We ran HSE06@PBE on a neutral O vacancy (site 1 of 2) in SiO2 (P6322) (36-atom cell) and found that its calculated maximum gap around the Fermi energy is 6.733 eV and its calculated gap between the highest occupied and lowest unoccupied levels is 6.733 eV. Measurements on undoped SiO2 (amorphous) find a band gap of 8.9 eV (approximate).

We ran HSE03 on a two-dimensional crystal of Sb<sub>2</sub>Se<sub>2</sub>Te and found that its calculated maximum gap around the Fermi energy is 1.116 eV and its calculated gap between the highest occupied and lowest unoccupied levels is 1.116 eV.

We ran DFT-r2SCAN on a 2D form of BiGeSbTe4 and found that its calculated maximum gap around the Fermi energy is 0.565 eV and its calculated gap between the highest occupied and lowest unoccupied levels is 0.565 eV.

When Hf3S4Se2 (P3m1) is calculated with SCAN, the calculated maximum gap around the Fermi energy is 0.771 eV and the calculated gap between the highest occupied and lowest unoccupied levels is 0.771 eV.

When trigonal MgZn<sub>2</sub>O<sub>3</sub> (P3m1) (+0.75% biaxial strain in the (0001) plane ({111} of the parent cubic lattice)) is calculated with PBE0@PBE, the calculated maximum gap around the Fermi energy is 3.693 eV and the calculated gap between the highest occupied and lowest unoccupied levels is 3.693 eV. Measurements on MgZn2O3 (alloy, P63mc) find a band gap of 3.99 eV (film, optical transmission).

When Ge<sub>Sn</sub><sup>×</sup> in trigonal Si<sub>3</sub>Ge<sub>2</sub>Sn (P3m1) (24 atoms/cell) is calculated with TASK, the calculated maximum gap around the Fermi energy is 0.935 eV and the calculated gap between the highest occupied and lowest unoccupied levels is 0.935 eV.

When hexagonal trilithium bismuthide (Li<sub>3</sub>Bi) (P6<sub>3</sub>/mmc) is calculated with DFT-PBEsol, the calculated maximum gap around the Fermi energy is 0.341 eV and the calculated gap between the highest occupied and lowest unoccupied levels is 0.341 eV. In experiments on Li3Bi (Fm-3m), the band gap is 0.7 eV (thermal gap).

We ran PBEsol0 on monoclinic Cd<sub>3</sub>S<sub>2</sub>Se (Cm) and found that its calculated maximum gap around the Fermi energy is 2.643 eV and its calculated gap between the highest occupied and lowest unoccupied levels is 2.643 eV.